Calculated properties

compound  symmetry  theory  average volume per atom [Å3/atom]  expt.
cesium fluoride  P6$_3$/mmc  r2SCAN  26.7  CsF (Fm-3m): volume = 27.11 Å³/atom (diffraction)
Ag3Sn3Ge2P6  I-43m  HSEsol  21.5  -
PbBiTeI3  P-4m2  r²SCAN+rVV10  41.4  -
Bi$_8$SiF$_6$  P422  r2SCAN  25.7  -